DFT-HSE06 run on triclinic PbCs₂O₂ in P-1, No. 2 finished: computed energy gap = 2.70 eV
r²SCAN+rVV10 run on Au2SiTe2Se in Imm2 finished: magnetization M = 0.00 μB/atom
DFT-r2SCAN run on monoclinic PdMn₃S₆ in C2/m, No. 12 (remark: the magnetic order is undecided) finished: magnetization M = 0.00 μB/atom
r²SCAN+U run on Co2(SeO3)F2 in Pnma finished: volume = 12.2 Å3/atom; vs measured: volume 12.16 Å³/atom (293 K, diffraction)
Ziman's formula (on r²SCAN's electron-phonon coupling, with PBEsol's spin-orbit correction) run on monoclinic Bi₄As₃Se in Pm, No. 6 finished: d ln ρ_e-ph/dT at T = 300 K (r2SCAN, SOC-corrected where applicable) = 0.340 % per K
phonons at Γ and the response to a field (r²SCAN+rVV10) run on cubic Be₄Te₃Se in P-43m, No. 215, temperature: 300, bands: hse06, carriers: electrons, doping: 19 finished: zero-frequency dielectric constant ε(0) given to AMSET = 8.1, effective polar optical phonon energy = 62 meV
HSE06+D3 run on In2S3 in R-3m finished: formation enthalpy = -0.69 eV atom⁻¹; vs measured: In2S3 (I41/amd): formation enthalpy -355.8 kJ/mol (298 K)
r²SCAN+rVV10 run on MgZnSn2Sb4 in I-4 finished: D_calc = 5.17 g/cm^3, E_hull (compound itself excluded from the hull) = 21 meV per atom, E_coh per atom = 2.83 eV atom⁻¹
ensemble Monte Carlo (on r²SCAN's valleys corrected by HSE06) run on tetragonal GaInAg₂Se₄ in I-4, No. 82 finished: transient electron drift velocity averaged over the initial 50 nm at 100 kV/cm = 4.23 10⁷ cm/s, electron drift velocity v_d at E = 100 kV/cm = 0.55 10⁷ cm/s
DFT-r2SCAN run on monoclinic Ti₈C₃N₄ in C2/m, No. 12 finished: bulk modulus B_0 = 256 GPa
r²SCAN+rVV10 run on tetragonal CeLiF₅ in I4₁/a, No. 88 finished: volume = 12.4 Å3/atom
DFT-r2SCAN run on Sc6Bi5Te in P-62m finished: D_calc = 7.29 g/cm^3, E_hull (compound itself excluded from the hull) = -6 meV per atom, E_coh per atom = 4.10 eV atom⁻¹, total density of states (TDOS) at E_F = 0.39 per eV per atom
DFT-r2SCAN run on rhombohedral Al₃Sc₄Li in R-3m, No. 166 finished: electron–phonon coupling constant times mean square phonon energy (r2SCAN, including any spin–orbit correction) = 170 meV², r2SCAN logarithmically averaged phonon energy ħω_log, with the spin-orbit coupling correction if any = 21.4 meV
DFT-HSE06 run on rhombohedral Ba₂PCl in R-3m, No. 166 finished: computed minimum direct band gap = 1.90 eV
r²SCAN+rVV10 run on orthorhombic ZnCaS₂ in Pmn2₁, No. 31 finished: magnetization M = 0.00 μB/atom
evGW0 from r²SCAN run on rhombohedral GaSc₃S₆ in R3, No. 146 finished: smallest direct gap from eigenvalue self-consistent GW0 = 3.12 eV
DFT-r2SCAN run on cubic Al₃GaAs₄ in P-43m, No. 215 finished: a-axis lattice thermal conductivity at 300 K (r2SCAN, phonon BTE) = 48.48 W/m-K, κ_L along b at 300 K (r2SCAN, phonon BTE) = 48.48 W/m-K, lattice thermal conductivity κ_L in the c direction at 300 K from the phonon BTE with the r2SCAN functional = 48.48 W/m-K, Λ at κ_cum/κ_L = 0.5 (r2SCAN phonon BTE, 300 K) = 288.9 nm, directionally averaged lattice thermal conductivity κ_l at 300 K for a monoisotopic composition (Peierls–Boltzmann equation, r2SCAN) = 49.28 W/m-K, 4-phonon to total scattering rate ratio for heat-carrying modes (phonon BTE, r2SCAN, 300 K) = 11.0 %
DFT-PBEsol run on monoclinic In₆Se₇ in P2₁/m, No. 11 finished: volume = 25.3 Å3/atom; vs measured: In6Se7 (P21): volume 25.55 Å³/atom (diffraction)
DFT-r2SCAN run on rhombohedral Zr₆BI₁₂ in R-3, No. 148 finished: TDDFT absorption depth at 30.4 nm = 30.5 nm, TDDFT absorption depth at 58.4 nm = 27.9 nm, TD-DFT reflectivity R at λ = 30.4 nm = 0.42 %, TD-DFT reflectivity R at λ = 58.4 nm = 4.8 %, 1/e absorption depth at 30.4 nm normalised to that at 58.4 nm = 1.09
linear response in r²SCAN run on hexagonal Pd₃La₇ in P6₃mc, No. 186 finished: electron-phonon mass enhancement parameter λ at the r2SCAN level, after any spin-orbit coupling correction = 0.81
AMSET without the carriers' screening of phonons (r²SCAN's bands fitted to HSE06's, with spin-orbit coupling) run on monoclinic In₂Ag₂TeS₃ in C2, No. 5 finished: ratio of POP to total scattering rate for electrons in the pristine crystal at T = 600 K = 93 %, thermoelectric power factor (PF) anisotropy ratio, best/worst axis, with electron doping optimised for the best axis (AMSET, T = 600 K) = 1.1, peak n-type thermoelectric power factor S²σ at 600 K along the most favorable axis, from AMSET = 5.0 μW/(cm K²), electron conductivity σ_n at 600 K (10¹⁹ electrons/cm³, AMSET) = 176 S/cm, electron drift mobility μ computed using AMSET at a carrier density of 10¹⁹ cm⁻³ and 600 K = 110 cm2/V·s
r²SCAN, with a whole hole run on orthorhombic NO₂PtF₆ in Cmmm, No. 65 finished: cross-section σ at the first nitrogen K-edge NEXAFS peak with a full 1s hole = 7.486 Mb
DFT-r2SCAN run on CdSiN2 in I-42d finished: G-modulus = 96 GPa, Young's modulus = 247 GPa
r²SCAN, harmonic run on hexagonal Al₃Cu₂Ca in P6/mmm, No. 191 finished: lowest Γ-point optical phonon frequency (r2SCAN, negative if imaginary) = 116 1/cm, highest optical phonon frequency at the Gamma point calculated with r2SCAN without LO/TO splitting = 424 1/cm, min. cell-doubling phonon freq. (r2SCAN, imaginary as negative) = 57 1/cm, r2SCAN most negative phonon frequency (0 if no imaginary modes) = 0 1/cm, maximum phonon energy ħω_max (r²SCAN) = 443 1/cm, ⟨ω_ph⟩ (r2SCAN) = 204 1/cm